[HSE06] α-cristobalite SiO2 in P41212, (001) surface, 7.0 Å film: calculated lowest direct bandgap = 5.260 eV [expt.: bulk SiO2 (P42/mnm): optical gap 8.75 eV (single crystal, 290 K, optical absorption threshold)]